DFT (r2SCAN) run on copper cadmium tin oxide Cu2CdSnO4 [P4mm] (remark: doubtful) finished: net magnetic moment μ = 0.06 μ_B/atom
AM05 run on HfSiC2 [R3m] (remark: doubtful) finished: average electron effective mass = 0.60 mₑ
DFT (PBE) run on diamond-cubic Ge [Fd-3m] finished: bulk modulus B = 61 GPa [experiment: bulk modulus 77 GPa (experimental reference value)]
DFT (PBE) run on Ge3Si5C5Sn3 [R3m], +1.5% biaxial strain in the (0001) plane finished: V/N = 17.1 Å³ per atom
DFT (PBEsol) run on HgBe3S4 [Pm], at 4.5 GPa (remark: without LO-TO splitting) finished: maximum zone-center phonon frequency (no LO-TO splitting) = 640 cm^-1
PBE+D3(BJ) run on SbTe4V [P-6m2] finished: heat of formation = -0.06 eV per atom
DFT (PBEsol) run on InAl2As3 [P3m1], +0.8% uniaxial strain along [0001] (remark: without LO-TO splitting) finished: maximum zone-center phonon frequency (no LO-TO splitting) = 360 cm^-1
PBE+U run on magnesium chromium iron oxide Mg2Cr3FeO8 [C2/m] finished: maximum spin magnetic moment on a single atom = 4.300 μB
TPSS run on S (sulfur) [Pm-3m], +1% uniaxial strain along [111] (remark: doubtful: the k-mesh, or the interpolation on it, may be too coarse) finished: strain energy = -0.393 meV per atom, σ_uniaxial (tensile > 0) = -0.253 GPa
EAM (force field) run on TaWCo4 [F-43m] finished: V/N = 12.9 Å³ per atom
SevenNet-l3i5 (machine-learned potential) run on ordered Zr0.8Hf0.2N [R-3m] finished: V/N = 12.2 Å³ per atom
DFT (r2SCAN) run on NbMoGe2Si2 [Pm], +0.75% biaxial strain in the (001) plane finished: V/N = 15.7 Å³ per atom
PET-OMat-S (machine-learned potential) run on W4Mo3 intermetallic [C2/m], +0.75% uniaxial strain along [001] finished: V/N = 16.1 Å³ per atom
DFT (PBEsol) run on niobium palladium phosphide Nb4Pd3P8 [P-4m2] (remark: doubtful: it includes the strain energy of another functional's geometry) finished: heat of formation = -0.58 eV per atom
DFT (PBE) run on LaYO3 (lanthanum yttrium oxide) [P3m1], -3.6% biaxial strain in the (11-20) plane finished: V/N = 14.7 Å³ per atom
DFT (PBE) run on strontium zirconium tin oxide Sr2ZrSnO6 [C2/m], +0.75% biaxial strain in the (001) plane finished: average electron effective mass = 0.49 mₑ
DFT (r2SCAN) run on CN2Nb3 [Pmmm] finished: density of states within about 0.4 eV of the Fermi energy = 0.447 states/eV per atom
PBE+U run on ordered Mg0.5Zn0.5WO4 [P2], +3% biaxial strain in the (001) plane finished: average electron effective mass = 1.45 mₑ
DFT (PBEsol) run on gallium aluminum phosphide Ga2AlP3 [P6_3mc] finished: V/N = 20.2 Å³ per atom
PET-MAD-S 1.6 (machine-learned potential) run on K2TaNbO6 [Pm], -0.75% biaxial strain in the (001) plane finished: strain energy = 0.978 meV per atom, average in-plane stress (σxx + σyy)/2 (tensile > 0) = -1.648 GPa
MS2 run on ordered Ge0.5Si0.5O2 [I-4], -3% uniaxial strain along [100] (remark: doubtful) finished: harmonic average of the effective mass of holes over crystal directions = 6.809 mₑ
DFT (PBE) run on SnAu [P63/mmc] finished: heat of formation = -0.02 eV per atom [experiment: formation enthalpy -30.5 kJ/mol (at 273 K, by metal solution calorimetry)]
DFT (PBE) run on ordered MgSn0.5Ge0.5N2 [Pc], +1% uniaxial strain along [001] finished: calculated lowest direct bandgap = 1.976 eV
DFT (LDA) run on platinum palladium silicide PtPdSi2 [Pmn2_1], +0.8% biaxial strain in the (001) plane finished: maximum first-shell bond length around platinum = 2.884 angstrom, lattice strain Δd/d0 of the (001) planes = -0.788 %
DFT (PBE) run on CoGe2HfSi2 [R3m], -3% biaxial strain in the (11-20) plane, other dimensions held finished: density of states within about 0.2 eV of the Fermi energy = 0.264 states/eV per atom, average in-plane stress (σxx + σyy)/2 (tensile > 0) = -10.77 GPa
DFT (PBEsol) run on Al3As2Sb [Imm2], +1.6% uniaxial strain along [100] finished: calculated lowest direct bandgap = 1.040 eV
DFT (PBE) run on LiRhPtBi [F-43m], at 3 GPa (remark: doubtful: the average over energy may be far from the value at the Fermi level itself, and can even change the other way) finished: density of states within about 0.2 eV of the Fermi energy = 0.899 states/eV per atom
DFT (PBE) run on CoPdPbBi intermetallic [Amm2] finished: heat of formation = 0.09 eV per atom
DFT (r2SCAN) run on scandium barium niobium oxide ScBa2NbO6 [P4/mmm] finished: calculated lowest direct bandgap = 1.083 eV
DFT (PBE) run on manganese iridium iron nitride Mn6IrFeN2 [Fm-3m] finished: cell length a = 7.486 angstrom, theoretical density = 9.591 g/cc, nearest-neighbor distance averaged over all atoms = 2.026 angstrom, shortest bond length from Mn to its first coordination sphere = 1.871 angstrom, maximum first-shell bond length around manganese = 1.871 angstrom
DFT (PBEsol) run on cesium rubidium iodide Cs2RbI3 [I4/mmm], +3% uniaxial strain along [001], other dimensions held finished: strain energy = 3.221 meV per atom, σ_uniaxial (tensile > 0) = 0.604 GPa
DFT (PBEsol) run on hafnium tungsten nitride HfWN2 [P-6m2] finished: heat of formation = -1.00 eV per atom